Computed values

RbFeF$_6$ in R-3m, rhombohedral / PBEsol (remark: doubtful) / mean electron mass: 5.37 electron masses
Li2ThBi2 in P-3m1, at 1 GPa / PBEsol / mean electron mass: 0.32 electron masses
dolomite CaMgC2O6 in R-3 / TASK / mean electron mass: 3.04 electron masses
C$_6$H$_{14}$O$_5$ in C2, monoclinic, pressurized to 3 GPa / optB88-vdW / mean electron mass: 2.57 electron masses
PbBeZn2Te4 in P3m1 / BEEF-vdW / mean electron mass: 0.78 electron masses
InGaP$_2$ in P3m1, trigonal, biaxially strained by -0.75% in the (0001) plane / PBEsol / mean electron mass: 0.09 electron masses [experimental value: InGaP2 (alloy, F-43m): electron mass = 0.092 m_e (film, optically detected cyclotron resonance)]
PbZnSeTe in Cc / r2SCAN (remark: doubtful: this method may have relaxed the cell to another structure than the given one) / mean electron mass: 0.31 electron masses
In2SeS in P-6m2 / r2SCAN+D4 / mean electron mass: 0.16 electron masses
ZrMoWO$_8$ in Cm, monoclinic, +0.75% [010] uniaxial strain / HSE06 / mean electron mass: 0.86 electron masses
wurtzite ZnTe in P63mc, +1% uniaxial strain along [11-20] / r2SCAN / mean electron mass: 0.11 electron masses [experimental value: unstrained ZnTe (cubic (Td), F-43m): electron mass = 0.12 m_e (single crystal)]
Ba$_2$SrI$_6$ in P-62m, hexagonal / r2SCAN / mean electron mass: 0.52 electron masses
PdO2F2 in P-1, +0.8% biaxial strain in the (100) plane / LDA / mean electron mass: 1.91 electron masses
CuZnHgBTe4 in I-4 / HSE06 / mean electron mass: 0.12 electron masses
CaMg$_5$Se$_6$ in C2/m, monoclinic, biaxially strained by +0.8% in the (100) plane / PBEsol / mean electron mass: 0.34 electron masses
Ti5Pt4NiGe5 in R3m / r2SCAN / mean electron mass: 2.38 electron masses
Mg₆SSeTe₄ in P3m1, sheared by +3.38% between the [0001] and [112̄0] axes / r2SCAN / mean electron mass: 0.28 electron masses